First-principles data

IrSi2 [I4/mcm] / PBEsol / bulk elastic modulus 216 GPa
BaAs2 [C2/c] / PET-MAD-S 1.6 (machine-learned potential) (remark: doubtful: it relaxed to a cell whose proportions differ from the given one's by over 8%) / bulk elastic modulus 38 GPa
CsTlO2 [R3m] / PBEsol / bulk elastic modulus 77 GPa
Pd2AuIn [P4/mmm] / HSE06 / bulk elastic modulus 147 GPa
IrGa2 [Fm-3m] / LDA / bulk elastic modulus 163 GPa
LiSc2NbO6 [R3] / MACE-MPA-0 (machine-learned potential) / bulk elastic modulus 92 GPa
Zr4IrCu [Cmmm] / HSE06 / bulk elastic modulus 139 GPa
In2ScAl2N5 [R3m] / MACE-MPA-0 (machine-learned potential) / bulk elastic modulus 138 GPa
BaCaZnIn [F-43m] / PET-OMat-S (machine-learned potential) / bulk elastic modulus 27 GPa
MgZnK2F6 [Fm-3m] / PBEsol / bulk elastic modulus 76 GPa
TaVCN [P63mc] / PBEsol / bulk elastic modulus 311 GPa
BaSr3C8 [C2] / PBEsol / bulk elastic modulus 49 GPa
Ti4AlO2S [P-6m2] / HSE12s / bulk elastic modulus 188 GPa
Mg3Au2Cu [Cmmm] / HSE06 / bulk elastic modulus 79 GPa
TiZn2Sb [I-4m2] / MACE-MPA-0 (machine-learned potential) / bulk elastic modulus 103 GPa
GdGaAl3 [I4mm] / r2SCAN / bulk elastic modulus 79 GPa
Sc3Mn2Zn [P4/mmm] / r2SCAN (remark: doubtful) / bulk elastic modulus 66 GPa
Zr2CrMn2Fe [C2/m] / PBEsol (remark: doubtful) / bulk elastic modulus 178 GPa
Ba2GaO3Cl [P4/nmm] / MACE-MPA-0 (machine-learned potential) / bulk elastic modulus 63 GPa
NbRuPt2 [P4/mmm] / PET-MAD-S 1.6 (machine-learned potential) / bulk elastic modulus 235 GPa
RhRuAl2 [Fm-3m] / PBEsol / bulk elastic modulus 218 GPa
BaAlIn2Ge [Imm2] / PET-OMat-S (machine-learned potential) / bulk elastic modulus 39 GPa
Pb2TiSiO6 [P4/mmm] / PBEsol / bulk elastic modulus 197 GPa
scheelite-type YVO4 [I41/a] / PBEsol / bulk elastic modulus 154 GPa [experiment: bulk modulus 138 GPa (powder, high-pressure XRD)]